Q: What does PBE give for trigonal cesium antimony chloride (P-3m1)?
A: The E_form is -1.47 eV per atom.

Task: estimate the PBE+D3(BJ) result for Ga2SeS (P-6m2).
Answer: E_form -0.63 eV per atom

Task: estimate the r²SCAN result for BST50 (Fm-3m) (remark: doubtful: it includes the strain energy of another functional's geometry).
Answer: E_form -3.43 eV per atom

Q: What does PBE give for Zn3MgO4 (P3m1)?
A: The E_form is -1.72 eV per atom.

Q: What does r²SCAN give for InMgSe2I (P2/m) (remark: doubtful: it includes the strain energy of another functional's geometry)?
A: The E_form is -0.80 eV per atom.

Task: estimate the PBEsol result for VHfSe4 (P2_1/c).
Answer: E_form -0.85 eV per atom

Q: What does SevenNet-0 (machine-learned potential) give for CuSrOS (Pmmm)?
A: The E_form is -1.21 eV per atom.

Task: estimate the PBEsol result for Ni2ErB2C (I4/mmm).
Answer: E_form -0.52 eV per atom

Q: What does PBE give for rocksalt calcium sulfide (Fm-3m)?
A: The E_form is -2.17 eV per atom.
As measured, it has a formation enthalpy of -480 kJ/mol (298 K).

Task: estimate the SevenNet-0+D3(BJ) (machine-learned potential) result for AlGaIn2As4 (R3m).
Answer: E_form -0.25 eV per atom

Q: What does r²SCAN give for B2NP (P-3m1)?
A: The E_form is 1.27 eV per atom.

Task: estimate the LDA result for CdSnSTe (P4/mmm).
Answer: E_form -0.31 eV per atom

Task: estimate the PBEsol result for WTeO6 (P21).
Answer: E_form -1.53 eV per atom

Task: estimate the PBEsol result for Mo2TaCN2 (Amm2) (remark: doubtful: it includes the strain energy of another functional's geometry).
Answer: E_form -0.89 eV per atom

Task: estimate the WC result for MnLa2SiO6 (P4/mmm) (remark: doubtful: it includes the strain energy of another functional's geometry).
Answer: E_form -2.92 eV per atom

Q: What does revPBE give for MnMoWB2 (Cmmm) (remark: doubtful: it includes the strain energy of another functional's geometry)?
A: The E_form is -0.46 eV per atom.